At the r²SCAN level, BaI2·2H2O [C2/c] shows a volume of 18.9 Å³/atom.

According to GGA-PBEsol, TiFeCoAl [P4/nmm] has a volume of 11.8 Å³/atom.

According to r²SCAN, Ir2UB2C [I4/mmm, No. 139] has a volume of 12.6 Å³/atom.

At the r²SCAN level, selenium(IV) oxide (SeO2) [Ama2, No. 40] shows a volume of 14.8 Å³/atom. As measured, SeO2 (P42/mbc) has a volume of 14.75 Å³/atom (286 K, diffraction).

According to r²SCAN, LiNi4Sn4Ge [P3m1] has a volume of 17.1 Å³/atom.

According to r²SCAN, Sc16O21 [P-1] has a volume of 12.9 Å³/atom.

According to r²SCAN, Rh3Ca2Na2H12 [Fmmm, No. 69] has a volume of 9.6 Å³/atom.

At the r²SCAN+rVV10 level, Bi2PdBa [Cmcm, No. 63] shows a volume of 30.5 Å³/atom.

According to r²SCAN, IrKCs2Br6 [Fm-3m, No. 225] has a volume of 35.3 Å³/atom.

At the r²SCAN+rVV10 level, ZnNiLa2I [P-6m2, No. 187] shows a volume of 27.4 Å³/atom.

According to GGA-PBEsol, PbLiNaO3 [C2/m, No. 12] has a volume of 12.2 Å³/atom.

At the r²SCAN level, Ca4YO(BO3)3 [Cm] shows a volume of 12.4 Å³/atom.